Calculated properties

| compound | space group | system | lab value | theory | remark | result |
|---|---|---|---|---|---|---|
| CoPt2NiSi4 | Pm | on the lattice of CoPt2NiGe4 | - | MS2 | - | average DOS within approximately ±0.2 eV of the Fermi level 0.352 states/eV per atom |
| Co3PtSi4 | Pm | - | - | DFT-PBE | doubtful | average DOS within approximately ±0.2 eV of the Fermi level 0.303 states/eV per atom |
| cubic V3Si | - | under biaxial strain of +1% in the (001) plane | - | DFT-r2SCAN | - | average DOS within approximately ±0.2 eV of the Fermi level 1.358 states/eV per atom |
| B8 FeO | P63/mmc | +4.5% uniaxial strain along [11-20] | FeO (Fm-3m): ordered moment 4.03 μB (for Fe, for the composition Fe₀.₉₉O, at 8 K, by neutron diffraction, on a powder) | DFT-PBEsol | - | average DOS within approximately ±0.2 eV of the Fermi level 0.820 states/eV per atom; mean Fermi speed 1.938 10⁵ m/s; largest local spin magnetic moment μ_spin 3.356 μ_B |
| ReSTe | R3m | - | - | DFT-PBEsol | - | average DOS within approximately ±0.2 eV of the Fermi level 0.742 states/eV per atom; mean Fermi speed 3.242 10⁵ m/s |
| WTaS4 | P-6m2 | under biaxial strain of +2% in the (0001) plane | - | DFT-r2SCAN | - | average DOS within approximately ±0.2 eV of the Fermi level 0.397 states/eV per atom |
| AgLa | Pm-3m | - | C11 60.3 GPa (270 K, elastic constant measurement), C12 43.2 GPa (270 K, elastic constant measurement) | DFT-PBE | - | average DOS within approximately ±0.2 eV of the Fermi level 1.113 states/eV per atom; mean Fermi speed 4.366 10⁵ m/s; polycrystalline shear modulus in the Voigt-Reuss-Hill approximation 13.80 GPa; E_Hill 37.96 GPa; elastic tensor component C11 59.87 GPa; elastic tensor component C12 45.89 GPa |
| Cu2SrSb2 | P-3m1 | - | - | DFT-r2SCAN | - | average DOS within approximately ±0.2 eV of the Fermi level 0.463 states/eV per atom |